Q: What does r²SCAN give for BeCu3Te4 in P-43m, No. 215?
A: The density is 6.066 g/cm³, the mean distance to the nearest neighbour is 2.463 Å, the lattice constant a is 5.793 Å and the mean distance from the Te site to its 4 nearest neighbours is 2.509 Å.

Q: What does r²SCAN give for CdSr4O5 in C2/m, No. 12?
A: The density is 5.507 g/cm³, the mean distance to the nearest neighbour is 2.501 Å, the lattice constant a is 11.87 Å, the lattice constant b is 3.598 Å, the lattice constant c is 8.776 Å and the β of the conventional cell is 119.1 °.

Task: estimate the r2SCANh result for KAgCdS2 in P2/c, No. 13.
Answer: computed smallest direct gap 3.392 eV
In experiments on KAgCdS2 (alloy, P-3m1), the band gap is 1.92 eV (diffuse reflectance).

Task: estimate the GGA-PBEsol result for Mn2Fe2Pd3 in Imm2, No. 44 (+2.25% shear strain between [100] and [010]) (remark: doubtful).
Answer: density of states within about 0.2 eV of the Fermi level 0.951 states/eV per atom, spin polarisation near the Fermi level 7.87 %, largest spin moment on one atom 2.514 μB, energy relative to the unstrained cell 2.270 meV/atom and shear stress 2.553 GPa

Task: estimate the r²SCAN result for Rh3Cu2 in R-3m, No. 166 (remark: doubtful: two programs disagree under PBEsol).
Answer: lattice constant c 31.84 Å

Q: What does r²SCAN give for CrAl in Fd-3m, No. 227?
A: The largest spin moment on one atom is 2.870 μB and the orbital moment of the most magnetic element is -0.012 μB.

Q: What does OFR2 give for Co5AlSi4 in P4/mmm, No. 123?
A: The density of states within about 0.2 eV of the Fermi level is 0.383 states/eV per atom and the largest spin moment on one atom is 0.795 μB.

Task: estimate the MACE-MPA-0 (machine-learned potential) result for Mg3WN4 in C2/m, No. 12.
Answer: shear modulus (Hill average) 43.78 GPa, Young's modulus (Hill average) 110.8 GPa, Poisson's ratio (Hill average) 0.266, longitudinal speed of sound in a polycrystal 5.201 km/s, transverse speed of sound in a polycrystal 2.937 km/s and elastic Debye temperature 415.9 K

Q: What does PBEsol+D3 give for LiZn2GaS4 in I-42m?
A: The computed smallest direct gap is 2.398 eV.

Task: estimate the HSE06+D3(BJ) result for C6H14O5 in C2 (at 4.5 GPa).
Answer: mean electron effective mass 3.01 m_e

Q: What does AK13 give for C4H3OsO4P in Cc, No. 9 (remark: doubtful)?
A: The mean electron effective mass is 6.39 m_e.

Task: estimate the r2SCAN+D4 result for hcp argon in P6_3/mmc, No. 194.
Answer: volume 37.6 Å³/atom

Q: What does TPSS give for Mn5Au in P-62m, No. 189 (remark: doubtful: it includes the strain energy of another functional's geometry)?
A: The formation energy is 0.41 eV/atom.

Q: What does rev-vdW-DF2 give for ZrMoSnSe6 in P3m1, No. 156?
A: The computed band gap is 0.00 eV.

Q: What does SCAN+rVV10 give for MgHg2ZnTe4 in R3m, No. 160?
A: The computed band gap is 0.19 eV.

Q: What does PET-MAD-S 1.6 (machine-learned potential) give for Pt10CdIn in Cmmm, No. 65 (+0.8% biaxial strain in the (001) plane)?
A: The energy relative to the unstrained cell is 1.040 meV/atom and the mean in-plane stress, positive in tension is 1.299 GPa.